Computed values

At the HSE03 level, VSn$_{2}$S$_{6}$ (P$\bar{3}$m1, No. 164) (+2% equibiaxial strain in (0001)) shows a magnetic moment of 0.11 μB per atom.
At the PBEsol level, Cr2Te3 (R-3) (+1% biaxial strain in the (11-20) plane, other dimensions held) shows a magnetic moment of 1.21 μB per atom. When unstrained CrTe1.5 (alloy, P-31c) is measured, the saturation moment per atom is 0.72 μB (5 K, magnetisation isotherm).
According to SevenNet-l3i5 (machine-learned potential), Sb$_{3}$Se$_{4}$Br (C2/m, No. 12) has a lowest optical phonon at the zone centre (negative if imaginary) of 22.12 cm⁻¹.
At the PBE level, ScInN2 (P4/mmm) shows a lowest optical phonon at the zone centre (negative if imaginary) of 145.1 cm⁻¹.
At the rSCAN level, LaRe$_{3}$Si$_{2}$ (P6/mmm, No. 191) (+2% equibiaxial strain in (0001)) (remark: doubtful: the k-mesh, or the interpolation on it, may be too coarse) shows a density of states within about 0.2 eV of the Fermi level of 0.778 states/eV per atom.
According to r2SCAN, a sheet of Sb2OS2 (+4.8% uniaxial strain in its plane, at right angles to a shortest lattice vector) has an energy relative to the unstrained cell of 6.083 meV/atom and a uniaxial stress, positive in tension of 0.956 N/m.
According to MACE-MPA-0 (machine-learned potential), Li$_{6}$O$_{2}$ClBr (P4/mmm, No. 123) has a bulk modulus of 57 GPa.
At the PBE level, MgCdPCl (Pmm2, No. 25) shows a formation energy of -0.74 eV per atom.
According to PBE, a free-standing 2D crystal of BSb (boron antimonide) has a lattice constant a of 3.730 Å, a mean distance to the nearest neighbour of 2.153 Å and a height between the outermost atoms of 0.000 Å.
According to PET-OMat-S (machine-learned potential), Mn$_{2}$Fe$_{5}$CoB$_{4}$ (Pm, No. 6) has a lowest optical phonon at the zone centre (negative if imaginary) of 135.9 cm⁻¹.
According to PBE, TiVO$_{4}$ (Imm2, No. 44) has a density of states within about 0.2 eV of the Fermi level of 0.442 states/eV per atom, a spin polarisation near the Fermi level of 94.17 %, a largest spin moment on one atom of 0.775 μB and an energy relative to the I-4m2 structure of -1.07 meV/atom.
According to PBE, rock salt strontium monotelluride (Fm$\bar{3}$m, No. 225) has a volume of 38.0 Å³ per atom.
At the MACE-MPA-0 (machine-learned potential) level, BaSrReSnO$_{6}$ (P3m1, No. 156) (remark: without LO-TO splitting) shows a highest zone-center phonon of 754 cm⁻¹.
According to BLYP, wurtzite gallium(III) antimonide has a volume of 32.2 Å³ per atom.
At the HSE06@PBE level, a sheet of HfSeO shows a calculated band gap of 1.94 eV.
According to RPBE, TaNbP$_{2}$ (P$\bar{6}$m2, No. 187) has a volume of 16.2 Å³ per atom.
At the PBE0 level, Sr$_{3}$HfTi$_{2}$O$_{9}$ (P4/mmm, No. 123) shows a calculated band gap of 3.93 eV.
At the GLLB-SC level, Ta$_{3}$NbN$_{4}$O$_{4}$ (Cm, No. 8) (-2% equibiaxial strain in (100)) (remark: doubtful) shows an electron effective mass of 0.82 electron masses.
At the PBE+D3(BJ) level, MoW$_{3}$S$_{8}$ (R3m, No. 160) (-0.75% equibiaxial strain in (0001)) shows an energy relative to the unstrained cell of 1.963 meV/atom and a mean in-plane stress, positive in tension of -2.287 GPa.
According to HSEsol, BiOBr (bismuthyl bromide) (Pnma, No. 62) (+1.5% equibiaxial strain in (001)) has a calculated band gap of 3.60 eV. As measured, unstrained BiOBr (P4/nmm) has an optical gap of 2.64 eV (powder, indirect, diffuse reflectance Tauc plot).
According to PET-MAD-S 1.6 (machine-learned potential), Au$_{4}$PF (P$\bar{4}$3m, No. 215) has a lowest optical phonon at the zone centre (negative if imaginary) of -25.77 cm⁻¹.
At the vdW-DF-C09 level, CuCoTiO4 (Imma) (-1.5% biaxial strain in the (001) plane, other dimensions held) shows a calculated band gap of 0.47 eV.
According to PBE+D3, MgCd$_{3}$Te$_{4}$ (P3m1, No. 156) (under uniaxial strain of +3% in the [11$\bar{2}$0] direction, other dimensions fixed) has an energy relative to the unstrained cell of 5.886 meV/atom and a uniaxial stress, positive in tension of 1.626 GPa.
At the r2SCAN level, Zn$_{2}$CrMn$_{2}$O$_{8}$ (Pmn2$_{1}$, No. 31) shows a largest spin moment on one atom of 2.930 μB.
According to Stillinger-Weber (force field), HgZnTe$_{2}$ (P$\bar{4}$m2, No. 115) (-2.25% uniaxial deformation along [110]) has a lowest optical phonon at the zone centre (negative if imaginary) of 63.32 cm⁻¹.
At the PBE level, InAl$_{3}$As$_{4}$ (P$\bar{4}$3m, No. 215) (under uniaxial strain of +2.25% in the [001] direction, other dimensions fixed) shows a mean distance to the nearest neighbour of 2.531 Å, a shortest distance from In to its first shell of neighbours of 2.655 Å and a longest distance from In to its first shell of neighbours of 2.655 Å.
At the PBE level, face-centered cubic nickel shows a volume of 10.9 Å³ per atom. Experimentally, it has a volume of 10.94 Å³/atom (293 K, diffraction).
At the WC level, Ga$_{2}$NP (P3m1, No. 156) (under biaxial strain of +2% in the (0001) plane, other dimensions fixed) shows a density of states within about 0.2 eV of the Fermi level of 0.087 states/eV per atom.
At the PBE level, MgS (magnesium sulphide) (P3m1, No. 156) (remark: without LO-TO splitting) shows a highest zone-center phonon of 408 cm⁻¹. As measured, MgS (Fm-3m) has a highest zone-centre phonon of 240 cm⁻¹ (infrared spectroscopy).
At the r2SCAN level, IrGe (Pnma, No. 62) (-0.5% equibiaxial strain in (001)) shows a volume of 15.6 Å³ per atom. Measurements on unstrained IrGe (Pnma) find a volume of 15.37 Å³/atom (diffraction).
At the PBEsol level, Bi$_{2}$O$_{2}$Se (bismuth oxyselenide) (I4/mmm, No. 139) shows an elastic constant C33 of 126.6 GPa and an elastic constant C44 of 18.58 GPa.
According to PET-OMAD-S (machine-learned potential), Si5Ge3Sn2 (R3m) has a bulk modulus of 67 GPa.